First-principles data

tetragonal Ag₂AlBSe₄ (I4̄)
functional: DFT (PBEsol)
c33: 85.00 GPa
c44: 14.91 GPa
polycrystalline Poisson's ratio ν (Hill average): 0.386
longitudinal sound speed in the polycrystalline material: 4.149 km/s
transverse elastic wave velocity in the polycrystal: 1.785 km/s
elastic-constant Debye temperature T_D: 216.7 K

monoclinic Ca₄FeMn₂C₅ (C2/m)
functional: r2SCAN meta-GGA
remark: doubtful
bulk elastic modulus: 67 GPa

Pt3Ni (P-6m2), neutral Ni-on-Pt antisite (next to 12 Pt), 36-atom cell
functional: r²SCAN+rVV10
remark: doubtful: the run may have ended in a false, metastable or unconverged electronic or spin state
electronic density of states near the Fermi level (within about 0.4 eV): 1.130 states/eV per atom
spin polarization around the Fermi energy: -47.63 %
net spin magnetic moment per cell: 18.36 μ_B
largest local magnetic moment (spin contribution): 1.122 μ_B

cubic V₆IrRh (Pm3̄)
functional: r2SCAN meta-GGA
calculated band gap: 0.00 eV

tetragonal Sn₄S₅ (I4/m), (001) facet, film thickness 5.5 Å
functional: DFT (PBEsol)
surface formation energy: 0.20 J m-2

monoclinic CdZn₃O₄ (Pm), substitutional Ga impurity at the Zn site (site 2 of 3), 1-in-12 replacement
functional: mBJ
calculated maximum gap around the Fermi energy: 1.886 eV
calculated energy separation between the highest filled and lowest empty states: 0.000 eV
lab value: CdZn3O4 (alloy, P63mc): band gap 2.46 eV (film, near-band-edge luminescence)

hexagonal ScZrSi (P6̄2m), neutral Zr antisite on the Si site (next to 6 Sc and 3 Zr), supercell size: 27 atoms
functional: DFT (PBEsol)
electronic density of states near the Fermi level (within about 0.4 eV): 0.946 states/eV per atom

monoclinic lanthanum(III) tungstate (La₂W₃O₁₂) (C2/c)
functional: LAK
calculated band gap: 4.34 eV

tetragonal PtAuAl₄ (P4/mmm)
functional: DFT (PBEsol)
electronic density of states near the Fermi level (within about 0.4 eV): 0.361 states/eV per atom

monoclinic LaAuO₃ (P2₁/m), neutral Cu interstitial defect, 30-atom host supercell, chemical potentials taken from the elemental phases
functional: r²SCAN+D4
remark: doubtful: it includes the strain energy of another functional's geometry
defect formation enthalpy ΔH_f: 1.92 eV

Li2BaSiTe4 (I-42m), (100) surface, 15.0 Å film
functional: PET-MAD-S 1.6 (machine-learned potential)
surface formation energy: 0.30 J m-2

tetragonal LaAu₂Ag₂ (I4/mmm), (100) facet, film thickness 6.0 Å
functional: r²SCAN+SOC
remark: doubtful: it includes the strain energy of another functional's geometry
surface formation energy: 1.11 J m-2

orthorhombic TiCo (Pnma), (100) facet, film thickness 5.2 Å
functional: r²SCAN+rVV10
electronic density of states near the Fermi level (within about 0.2 eV): 0.689 states/eV per atom

cubic CrCo₃ (Pm3̄m), (111) facet, film thickness 8.0 Å
functional: DFT (PBEsol)
remark: doubtful
⟨d_NN⟩: 2.353 Å
separation of the film's two opposite outermost atomic planes: 5.936 Å
minimum interatomic distance: 2.327 Å

orthorhombic cobalt phosphosulfide (CoPS) (Pmn2₁)
functional: DFT (PBEsol)
atomic volume: 13.0 Å³ per atom

tetragonal Nb₅Se₄ (I4/m), (101) facet, film thickness 12.9 Å
functional: HSEsol
calculated band gap: 0.00 eV
lab value: bulk Nb5Se4 (I4/m): band gap 0 eV (a metal, no gap)